According to DFT-r2SCAN, K2Zn3Po4 in Ibam (no spin) has a volume of 34.3 Å³ per atom.

According to DFT-r2SCAN, Cr6C in P4/mmm has a volume of 11.8 Å³ per atom.

At the DFT-r2SCAN level, NbMnGe in P-62m shows a volume of 15.4 Å³ per atom. In experiments on it, the volume is 14.94 Å³/atom (diffraction).

According to DFT-r2SCAN, PtSiO4 in P-1 has a volume of 13.3 Å³ per atom.

At the r2SCANh level, ordered TiP2Te0.5Se5.5 in P1 shows a volume of 30.5 Å³ per atom.

According to r2SCAN+rVV10, Cu3As2 in C2/m has a volume of 15.8 Å³ per atom.

At the DFT-r2SCAN level, CuScTcS4 in Imm2 shows a volume of 18.5 Å³ per atom.

At the r2SCAN+U+rVV10 level, TeSO6 in P-1 shows a volume of 12.6 Å³ per atom.

According to DFT-r2SCAN, LaMnFeCrN4 in P32 has a volume of 12.8 Å³ per atom.

At the DFT-r2SCAN level, SiNI in Pca21 shows a volume of 21.6 Å³ per atom.

At the r2SCAN+rVV10 level, WZn3As4 in Pmn21 shows a volume of 22.5 Å³ per atom.

According to DFT-r2SCAN, ZnSc2Se4 spinel has a volume of 23.8 Å³ per atom.